{"compound": "Cu2ZnGeTe4", "space_group": "I-4", "system": "Pd substituting for Cu (site 2 of 2), 1 in 8", "method": "HSE06", "theoretical widest gap near the Fermi level [eV]": 0.274, "theoretical gap between filled and empty levels [eV]": 0.000}
{"compound": "NaAg3S2", "space_group": "Fd-3m", "system": "Ni substituting for Ag, 1 in 12", "method": "r2SCANh", "theoretical widest gap near the Fermi level [eV]": 1.760, "theoretical gap between filled and empty levels [eV]": 1.760, "net spin moment of the cell [μB]": 1, "largest spin moment on one atom [μB]": 0.963}
{"compound": "Tl2PdHgCl6", "space_group": "C2/m", "system": "In substituting for Tl, 1 in 6", "method": "r2SCAN", "theoretical widest gap near the Fermi level [eV]": 1.479, "theoretical gap between filled and empty levels [eV]": 1.479}
{"compound": "Ga7P3As3Sb", "space_group": "Imm2", "system": "Si substituting for As (site 2 of 3), on 1 of 6 sublattice sites", "method": "HSE06", "theoretical widest gap near the Fermi level [eV]": 1.103, "theoretical gap between filled and empty levels [eV]": 0.000}
{"compound": "strontium hafnium oxide (SrHfO3)", "space_group": "Cmcm", "method": "DD-RSH-CAM", "theoretical widest gap near the Fermi level [eV]": 7.077, "theoretical gap between filled and empty levels [eV]": 7.077, "measured": "SrHfO3 (cubic perovskite, Pm-3m): band gap 6.1 eV"}
{"compound": "Al6P2As3Sb", "space_group": "P3m1", "method": "DD-RSH-CAM", "theoretical widest gap near the Fermi level [eV]": 1.171, "theoretical gap between filled and empty levels [eV]": 1.171}
{"compound": "Ga3Al3P4As2", "space_group": "P-4m2", "system": "neutral Cu interstitial, 24-atom cell", "method": "mBEEF", "theoretical widest gap near the Fermi level [eV]": 0.866, "theoretical gap between filled and empty levels [eV]": 0.000}
{"compound": "Cd7ZnS2Se6", "space_group": "Pm", "system": "Cl substituting for S (next to 3 Cd and 1 Zn), on 1 of 4 sublattice sites", "method": "HSE06", "theoretical widest gap near the Fermi level [eV]": 1.442, "theoretical gap between filled and empty levels [eV]": 0.000}
{"compound": "α-cristobalite silicon(IV) oxide", "space_group": "P4_12_12", "system": "C substituting for O, doped with 12.5% carbon", "method": "PBEsol", "remark": "doubtful", "theoretical widest gap near the Fermi level [eV]": 2.284, "measured": "undoped SiO2 (phase not stated): band gap 9.0 eV (indirect)"}
{"compound": "CdGa2SiO6", "space_group": "P-3m1", "method": "LDA", "theoretical widest gap near the Fermi level [eV]": 0.443, "theoretical gap between filled and empty levels [eV]": 0.443}
{"compound": "SnGe3Si2N8", "space_group": "C2/m", "method": "PBEsol+D3(BJ)", "theoretical widest gap near the Fermi level [eV]": 1.706, "theoretical gap between filled and empty levels [eV]": 1.706}
{"compound": "CaSn2S4", "space_group": "Ama2", "system": "neutral S vacancy (2-fold site), 28-atom cell", "method": "HSE06", "theoretical widest gap near the Fermi level [eV]": 1.988, "theoretical gap between filled and empty levels [eV]": 1.988}
{"compound": "zinc indium selenide (ZnIn2Se4)", "space_group": "P-42m", "method": "HSE06", "theoretical widest gap near the Fermi level [eV]": 1.830, "theoretical gap between filled and empty levels [eV]": 1.830, "measured": "ZnIn2Se4 (phase not stated): band gap 1.82 eV (one of three discrepant reported values)"}
{"compound": "Ba4B2N4O", "space_group": "Cmce", "system": "Sr substituting for Ba (10-fold site), on 1 of 16 sublattice sites", "method": "HSE06", "theoretical widest gap near the Fermi level [eV]": 3.990, "theoretical gap between filled and empty levels [eV]": 3.990}
{"compound": "AuInTe2", "system": "atomically thin sheet", "method": "vdW-DF-C09", "theoretical widest gap near the Fermi level [eV]": 1.853, "theoretical gap between filled and empty levels [eV]": 1.853}
{"compound": "Cd3S2Te", "space_group": "Fdd2", "system": "I substituting for Te, on 1 of 4 sublattice sites", "method": "HSE06", "theoretical widest gap near the Fermi level [eV]": 1.357, "theoretical gap between filled and empty levels [eV]": 0.000}
{"compound": "KAgRuF6", "space_group": "P312", "system": "neutral K interstitial, 27-atom cell", "method": "LC-ωPBE", "remark": "doubtful", "theoretical widest gap near the Fermi level [eV]": 3.603}
{"compound": "wolframite-type nickel(II) molybdate", "space_group": "P2/c", "system": "Ca substituting for Mo, on 1 of 4 sublattice sites", "method": "r2SCAN", "remark": "not the ground state", "theoretical widest gap near the Fermi level [eV]": 0.242, "theoretical gap between filled and empty levels [eV]": 0.242, "measured": "undoped NiMoO4 (P2/c): band gap 1.7 eV (polycrystal, 295 K, optical reflectance edge)"}
{"compound": "selenious anhydride (SeO2)", "space_group": "P2_12_12_1", "method": "HISS", "theoretical widest gap near the Fermi level [eV]": 5.450, "theoretical gap between filled and empty levels [eV]": 5.450}
{"compound": "CaCuPtO4", "space_group": "Imma", "method": "PBEsol0", "theoretical widest gap near the Fermi level [eV]": 3.539, "theoretical gap between filled and empty levels [eV]": 3.539, "largest spin moment on one atom [μB]": 0.702}
{"compound": "aluminum orthoarsenate (AlAsO4)", "space_group": "P2_1", "system": "Sb substituting for As, on 1 of 8 sublattice sites", "method": "HSE06", "theoretical widest gap near the Fermi level [eV]": 5.861, "theoretical gap between filled and empty levels [eV]": 5.861}
{"compound": "Ga6AlP4As3", "space_group": "Imm2", "method": "HSE06", "theoretical widest gap near the Fermi level [eV]": 2.050, "theoretical gap between filled and empty levels [eV]": 2.050}
{"compound": "K3NaP2O6F2", "space_group": "P-3m1", "method": "HSE06", "theoretical widest gap near the Fermi level [eV]": 6.520, "theoretical gap between filled and empty levels [eV]": 6.520}
{"compound": "Zn6AgTi7O21", "space_group": "R3", "system": "far pair", "method": "r2SCANh", "theoretical widest gap near the Fermi level [eV]": 2.233, "theoretical gap between filled and empty levels [eV]": 1.104, "net spin moment of the cell [μB]": 2, "largest spin moment on one atom [μB]": 0.762}
{"compound": "NaCoNi2O6", "space_group": "C2/m", "system": "F substituting for O (site 1 of 2), 1 in 30", "method": "PBEsol", "remark": "doubtful", "theoretical widest gap near the Fermi level [eV]": 0.221, "theoretical gap between filled and empty levels [eV]": 0.058}
{"compound": "YSc2GaN4", "space_group": "Pm", "system": "neutral vacant N site (next to 1 Ga, 1 Sc and 2 Y), 32 atoms per supercell", "method": "r2SCAN", "theoretical widest gap near the Fermi level [eV]": 1.135, "theoretical gap between filled and empty levels [eV]": 0.348}
{"compound": "Ga6AlP7", "space_group": "Imm2", "system": "Se substituting for P (site 4 of 4), on 1 of 14 sublattice sites", "method": "mTASK", "theoretical widest gap near the Fermi level [eV]": 2.291, "theoretical gap between filled and empty levels [eV]": 0.000}
{"compound": "CdHg3S2Te2", "space_group": "Amm2", "system": "neutral vacant Hg site (site 2 of 2), 32 atoms per supercell", "method": "HSE06", "theoretical widest gap near the Fermi level [eV]": 0.286, "theoretical gap between filled and empty levels [eV]": 0.000}
{"compound": "Cu2InGaO4", "space_group": "Imm2", "system": "S substituting for O (site 4 of 4), on 1 of 16 sublattice sites", "method": "PBEsol0", "theoretical widest gap near the Fermi level [eV]": 2.648, "theoretical gap between filled and empty levels [eV]": 2.648}
{"compound": "TlNiGaF6", "space_group": "P312", "system": "neutral Li interstitial defect, 27 atoms per supercell", "method": "WC", "theoretical widest gap near the Fermi level [eV]": 1.351, "theoretical gap between filled and empty levels [eV]": 0.000}
{"compound": "PbGe4O9", "space_group": "C2", "system": "neutral Ge vacancy (site 1 of 3), 28-atom cell", "method": "r2SCAN", "theoretical widest gap near the Fermi level [eV]": 2.467, "theoretical gap between filled and empty levels [eV]": 0.000}
{"compound": "Sr3Sn2O7", "space_group": "Cmcm", "system": "H substituting for O (site 1 of 4), 1 in 28", "method": "HSE06", "theoretical widest gap near the Fermi level [eV]": 3.482, "theoretical gap between filled and empty levels [eV]": 0.678, "net spin moment of the cell [μB]": 1, "largest spin moment on one atom [μB]": 0.100}